When ordered Ge₀.₁₂₅Si₀.₈₇₅ (#215) is calculated with HSE06 hybrid DFT, the calculated least direct gap is 0.96 eV, the density is 2.73 g/cm³ and the energy above competing phases is 6 meV/atom.

When Rb₂HgF₄ (#64) is calculated with HSE06 hybrid DFT, the calculated least direct gap is 3.73 eV.

We ran r2SCAN meta-GGA on CoScTe (#216) and found that its calculated least direct gap is 1.41 eV.

When ordered Ge₀.₂Si₀.₈ (#88) is calculated with HSE06 hybrid DFT, the calculated least direct gap is 1.84 eV and the calculated band gap with spin-orbit coupling is 1.07 eV. Experiment gives Ge0.2Si0.8 (alloy, amorphous) an optical gap of 1.62 eV (film, hydrogenated (a-Si1-xGex:H), glow discharge).

When TlInO₂ (#166) is calculated with HSE06 hybrid DFT, the calculated least direct gap is 2.04 eV and the calculated band gap with spin-orbit coupling is 1.22 eV.

When Bi2Ti4O11 (C2/c) is calculated with HSE06 hybrid DFT, the calculated least direct gap is 3.95 eV and the calculated band gap with spin-orbit coupling is 3.59 eV. In the lab, it shows an optical gap of 3.24 eV (monoclinic, powder, UV-Vis diffuse reflectance).

When BaGd2O4 (Pnma) is calculated with HSE06 hybrid DFT, the calculated least direct gap is 4.68 eV and the calculated band gap with spin-orbit coupling is 4.66 eV.

We ran HSE06 hybrid DFT on Mg₅Mn₂O₈ (#71) and found that its calculated least direct gap is 2.35 eV, its density is 3.98 g/cm³ and its energy above competing phases is 40 meV/atom.

We ran HSE06+D3 on InSbSe₃ (#62) and found that its calculated least direct gap is 1.69 eV, its calculated band gap with spin-orbit coupling is 1.42 eV, its density is 6.16 g/cm³ and its energy above competing phases is -12 meV/atom. Experimentally, it has a band gap of 0.92 eV (optical measurement). Experimentally, InSbSe3 (α, orthorhombic) has a density of 6.16 g/cm³.

We ran HSE06 hybrid DFT on MgBeC (#194) and found that its calculated least direct gap is 2.52 eV.

We ran HSE06 hybrid DFT on Gd2Si2O7 (P-1) and found that its calculated least direct gap is 6.50 eV.

We ran HSE06 hybrid DFT on Mg₃SiO₄F₂ (#2) and found that its calculated least direct gap is 6.99 eV and its density is 3.32 g/cm³. As measured, Mg3SiO4F2 (norbergite, Pnma) has a density of 3.15 g/cm³.

We ran HSE06 hybrid DFT on In₃TaO₇ (#20) and found that its calculated least direct gap is 2.84 eV, its calculated band gap with spin-orbit coupling is 2.78 eV, its density is 7.72 g/cm³ and its energy above competing phases is 123 meV/atom.

When Y₂Zr₅O₁₃ (#1) is calculated with HSE06 hybrid DFT, the calculated least direct gap is 5.69 eV and the calculated band gap with spin-orbit coupling is 5.67 eV.

When LaAgAlTaO₆ (#216) is calculated with HSE06 hybrid DFT, the calculated least direct gap is 4.68 eV and the calculated band gap with spin-orbit coupling is 4.17 eV.

When Sc₆TeO₁₂ (#148) is calculated with HSEsol, the calculated least direct gap is 5.66 eV, the calculated band gap with spin-orbit coupling is 5.67 eV, the density is 4.66 g/cm³ and the energy above competing phases is -24 meV/atom.

We ran HSE06 hybrid DFT on Ho₃CuSiSe₇ (#173) (remark: 4f levels left out) and found that its calculated least direct gap is 2.63 eV and its calculated band gap with spin-orbit coupling is 2.46 eV.

We ran HSE06 hybrid DFT on RbY3Hf2O9 (P21/m) and found that its calculated least direct gap is 5.29 eV.

When BaCdSiTe4 (Ama2) is calculated with HSE06 hybrid DFT, the calculated least direct gap is 1.64 eV and the calculated band gap with spin-orbit coupling is 1.36 eV.

When KYTe₂ (#166) is calculated with HSE06 hybrid DFT, the calculated least direct gap is 3.03 eV, the calculated band gap with spin-orbit coupling is 1.71 eV, the density is 4.46 g/cm³ and the energy above competing phases is -142 meV/atom.

We ran HSE06 hybrid DFT on Cd₂HfO₄ (#55) and found that its calculated least direct gap is 2.93 eV, its calculated band gap with spin-orbit coupling is 2.93 eV, its density is 8.50 g/cm³ and its energy above competing phases is 33 meV/atom.

We ran HSE06 hybrid DFT on CuNbF₈ (#2) and found that its calculated least direct gap is 2.94 eV and its calculated band gap with spin-orbit coupling is 2.92 eV.

We ran HSE06 hybrid DFT on Hg2Cd3O4(OH)Cl (C2/m) and found that its calculated least direct gap is 2.00 eV.

We ran HSE06 hybrid DFT on Y3AuO6 (C2/m) and found that its calculated least direct gap is 3.74 eV.